Simulation summary

We ran LDA on orthorhombic Ga$_2$PAs [Pmc2$_1$, no. 26] (ε_[010] = +3.6%, uniaxial) and found that its computed electronic band gap is 0.3 eV. As measured, unstrained GaP0.5As0.5 (alloy, F-43m) has a band gap of 2.05 eV.
When tetragonal ZrZn$_3$ intermetallic [I4/mmm, no. 139] is calculated with LDA, the computed electronic band gap is 0.0 eV.
When orthorhombic ruthenium cobalt platinum silicide RuCo$_2$PtSi$_8$ [Pmmm, no. 47] (under 12 GPa) is calculated with r²SCAN, the mean density of states in a window of roughly ±0.4 eV centred on E$_F$ is 0.261 states/eV per atom.
When monoclinic cadmium zinc oxide CdZn$_2$O$_3$ [Cm, no. 8] (under +2.25% shear between [100] and [010]) is calculated with PBEsol+D3(BJ), the computed minimum direct energy gap is 0.170 eV.
We ran LDA on tetragonal W$_2$Ge$_3$C$_5$ [I-4m2, no. 119] and found that its formation energy per atom is 0.6 eV atom⁻¹.
When tetragonal NbGa$_3$ intermetallic [I4/mmm, no. 139] is calculated with GGA-PBE, the V/N is 16 Å^3/atom. In the lab, it shows a volume of 15.69 Å³/atom (diffraction).
We ran LDA on GaAlN2 [P-6m2] and found that its computed minimum direct energy gap is 2.133 eV.
When TiMo3S8 [P-6m2] is calculated with PBE+D3(BJ), the formation energy per atom is -1.1 eV atom⁻¹.
We ran GGA-PBEsol on orthorhombic CuMgH$_3$F [Amm2, no. 38] and found that its K$_0$ is 39 GPa.
When orthorhombic aluminum gallium zinc oxide AlGaZnO$_4$ [Imma, no. 74] is calculated with GGA-PBEsol, the V/N is 10 Å^3/atom.
We ran GGA-PBEsol on tetragonal gallium tantalum oxide GaTaO$_4$ [I4$_1$/amd, no. 141] and found that its computed minimum direct energy gap is 3.739 eV.
When cubic SnTe (ε_[110] = +2.4%, uniaxial) is calculated with vdW-DF-cx, the V/N is 32 Å^3/atom. Measurements on unstrained SnTe (Fm-3m) find a volume of 31.55 Å³/atom (diffraction).
We ran vdW-DF-C09 on trigonal cobalt platinum nickel silicide CoPt$_3$Ni$_2$Si$_3$ [P3m1, no. 156] (remark: doubtful: it includes the strain energy of another functional's geometry) and found that its formation energy per atom is -0.2 eV atom⁻¹.
When matlockite-type SrFCl [P4/nmm] (-2.4% biaxial strain in the (001) plane) is calculated with GGA-PBE, the computed electronic band gap is 5.9 eV.
When HfTiN2 [P4/mmm] (+1.2% shear strain between [100] and [001]) is calculated with PET-OMAD-S (machine-learned potential), the elastic strain energy is 0.582 meV per atom and the shear stress is 1.471 GPa.
When orthorhombic strontium bismuth tantalum oxide Sr$_2$BiTaO$_6$ [Amm2, no. 38] is calculated with SevenNet-0 (machine-learned potential) (remark: without LO-TO splitting), the top zone-centre optical mode is 803 cm⁻¹.
We ran HSE06@PBE on monoclinic SnGe$_3$Si$_{12}$ [Cm, no. 8] (under biaxial strain of +2.4% in the (100) plane, other dimensions fixed) and found that its computed electronic band gap is 0.9 eV.
We ran AM05 on cubic AlAg intermetallic [Pm-3m, no. 221] and found that its computed electronic band gap is 0.0 eV.
We ran GGA-PBE on monoclinic cadmium hafnium oxide CdHfO$_3$ [Cm, no. 8] and found that its m$_h$* (harmonic average over directions) is 1.440 m0.
When cubic Fe$_4$Co$_3$Pd intermetallic [Im-3m, no. 229] is calculated with GGA-PBE, the mean density of states in a window of roughly ±0.4 eV centred on E$_F$ is 0.927 states/eV per atom, the spin polarization around the Fermi energy is -62.53 % and the largest single-site spin moment (m$_{max}$) is 2.774 μB.
When 312 MAX phase Ti$_3$C$_2$Ge (under biaxial strain of +1.5% in the (0001) plane, other dimensions fixed) is calculated with MACE-MPA-0 (machine-learned potential) (remark: without LO-TO splitting), the top zone-centre optical mode is 650 cm⁻¹. Experimentally, unstrained Ti3C2Ge (P63/mmc) has a highest zone-centre phonon of 664 cm⁻¹ (highest Raman-active mode, A1g, Raman spectroscopy).
We ran GGA-PBE on orthorhombic indium aluminum phosphide InAl$_2$P$_3$ [Cmc2$_1$, no. 36] (remark: doubtful) and found that its conduction-band effective mass is 0.34 m0.
When rhombohedral WS$_2$ is calculated with vdW-DF-cx, the shear modulus (VRH average) is 46.33 GPa, the Hill-averaged Young's modulus is 111.5 GPa, the C$_{11}$ is 248.8 GPa, the C$_{12}$ is 54.63 GPa and the C$_{13}$ is 15.25 GPa. In experiments on WS2 (P63/mmc), the Young's modulus is 302.4 GPa (monolayer).
When triclinic Na$_4$SiO$_4$ [P-1, no. 2] is calculated with HSE, the computed electronic band gap is 4.8 eV.
We ran GGA-PBEsol on a 2D form of Nb$_2$InScS$_4$Se$_4$ (strained +2% along both in-plane axes) and found that its E$_{vac}$ − E$_F$ is 5.6 eV.
We ran vdW-DF-cx on rhombohedral B$_4$PAs$_2$Sb [R3m, no. 160] and found that its V/N is 15 Å^3/atom.
When monoclinic ZnCaCd$_2$Mg$_2$S$_6$ [Cm, no. 8] is calculated with r²SCAN, the V/N is 24 Å^3/atom.
When CdI2-type MgI$_2$ is calculated with PBE+D3(BJ), the V/N is 34 Å^3/atom. Experimentally, MgI2 (P-3m1) has a volume of 34.18 Å³/atom (150 K, diffraction).
When monoclinic cobalt zinc oxide CoZn$_3$O$_4$ [Pm, no. 6] is calculated with PBEsol+U, the computed electronic band gap is 1.2 eV.
We ran GGA-PBE on rhombohedral bismuth aluminum oxide Bi$_3$AlO$_6$ [R3, no. 146] and found that its m$_h$* (harmonic average over directions) is 1.586 m0.
We ran SevenNet-0 (machine-learned potential) on monoclinic Ta$_6$Mo intermetallic [C2/m, no. 12] (ε_[010] = +1%, uniaxial) and found that its V/N is 18 Å^3/atom.
When tetragonal magnesium hafnium titanium oxide Mg$_2$HfTiO$_6$ [I4mm, no. 107] is calculated with SevenNet-0 (machine-learned potential), the lowest Γ-point phonon frequency excluding acoustic modes (imaginary reported as negative) is -175.2 cm⁻¹.